DFT results

| Crystal | Symmetry | System | Method | Remark | Result | experiment |
|---|---|---|---|---|---|---|
| CuAu-I ordered InGaAs2 | - | - | DFT (LDA) | doubtful | Debye characteristic temperature from elastic data 277.0 K | - |
| Al1 As1 In1 Sb1 | Pmm2, #25 | - | PET-OMat-S (machine-learned potential) | - | lowest optical-branch frequency at the BZ center (negative for an imaginary mode) 58.79 cm⁻¹ | - |
| TiSi | Cmmm | +2.25% shear strain between [010] and [001] | DFT (LDA) | - | lowest optical-branch frequency at the BZ center (negative for an imaginary mode) 132.9 cm⁻¹ | - |
| rock salt stannous selenide | - | ε = +1.5% along [001], all other strain components zero | DFT (LDA) | without LO-TO splitting | highest Γ-point phonon frequency 51 cm⁻¹ | - |
| C1 Nb1 V1 | P3m1, #156 | - | DFT (r2SCAN) | - | formation energy -0.55 eV/atom | - |
| Au1 Br1 Ga1 N1 | R3m, #160 | - | DFT-PBEsol | doubtful | average vF 2.595 10⁵ m/s | - |
| CuPt-ordered Ga2SbAs | - | - | DFT (LDA) | - | electronic DOS in a window of about ±0.2 eV centered on the Fermi energy 0.043 states/eV per atom | - |
| ZrNbTi2Si4 | Cmmm | - | PET-OMat-S (machine-learned potential) | - | mean atomic volume 16.0 A^3/atom | - |
| Sb4SeTe5 | - | sheet | RPBE | - | ionisation energy 4.69 eV | - |
| Ge3Si3N8 | C2 | - | DFT-PBEsol | - | lattice parameter a 9.367 angstrom; lattice parameter b 6.639 angstrom; c-axis lattice parameter 6.577 angstrom; mass density 4.711 g/cc; average nearest-neighbor distance 1.763 angstrom; cell angle beta (conventional cell) 134.5 degrees | - |
| indium(II) sulfide | P63/mmc, #194 | - | PET-MAD-S 1.6+D3(BJ) (machine-learned potential) | without LO-TO splitting | highest Γ-point phonon frequency 304 cm⁻¹ | InS (Pnnm): highest zone-centre phonon 317.6 cm⁻¹ (single crystal, 300 K, Raman scattering) |
| hcp palladium | P63/mmc, #194 | - | optB86b-vdW | doubtful | average vF 2.434 10⁵ m/s | - |
| Mo1 S4 W1 | P-3m1, #164 | - | rev-vdW-DF2 | - | mean atomic volume 17.9 A^3/atom | - |
| C2 Hf1 N3 Ti4 | R3m, #160 | under biaxial strain of -0.5% in the (0001) plane | DFT-PBEsol | - | electronic DOS in a window of about ±0.2 eV centered on the Fermi energy 0.281 states/eV per atom; strain energy 0.976 meV per atom; average in-plane stress (tensile positive) -3.004 GPa | - |
| Ge2 Pb1 Si1 | P2, #3 | - | PET-OMat-S (machine-learned potential) | without LO-TO splitting | highest Γ-point phonon frequency 256 cm⁻¹ | - |
| O9 Pb3 Ti2 Zr1 | Cmmm, #65 | - | DFT (r2SCAN) | - | lattice parameter a 5.680 angstrom; lattice parameter b 17.02 angstrom; c-axis lattice parameter 4.037 angstrom; mass density 8.106 g/cc; average nearest-neighbor distance 2.095 angstrom | - |